- tetragonal calcium lanthanum silver fluoride (Ca2LaAgF8) in I4/mmm, no. 139: HSE06 volume 15 Å³/atom
- monoclinic strontium cadmium iridium oxide (Sr2CdIrO6) in P2_1/c, no. 14: r2SCAN volume 14 Å³/atom
- defect chalcopyrite Al2CdSe4 in I-4, no. 82: r2SCAN volume 26 Å³/atom; vs experiment: volume 25.20 Å³/atom (diffraction)
- Ge2IrSi21O48 in C2: r2SCAN volume 13 Å³/atom